Computed values

Formula & Symmetry & System & Method & Average volume per atom [A^3/atom] & measured \\
\hline
hafnium germanide Hf$_{3}$Ge$_{2}$ & No. 127 & -3.6% (001) biaxial strain & DFT (PBEsol) & 18 & - \\
GeBr$_{2}$ & No. 164 & - & BEEF-vdW & 33 & GeBr2 (P21/c): volume = 30.49 Å³/atom (diffraction) \\
ScAuSn$_{5}$ intermetallic & No. 123 & - & HSE06 hybrid DFT & 25 & - \\
InGa$_{2}$B$_{2}$Bi$_{5}$ & No. 160 & - & MACE-MPA-0 (machine-learned potential) & 28 & - \\
In$_{3}$TeS$_{2}$ & No. 164 & - & r²SCAN+D3(BJ) & 25 & - \\
Hf$_{2}$Pt$_{2}$S$_{6}$TeSe & No. 1 & - & rVV10 & 22 & - \\
antiperovskite Ca3SnO & Pm-3m & +0.75% uniaxial strain along [111] & HSE12s & 23 & unstrained Ca3SnO (Pm-3m): volume = 22.59 Å³/atom (diffraction) \\
indium gallium yttrium nitride In$_{4}$GaYN$_{6}$ & No. 143 & - & DFT (PBEsol) & 15 & - \\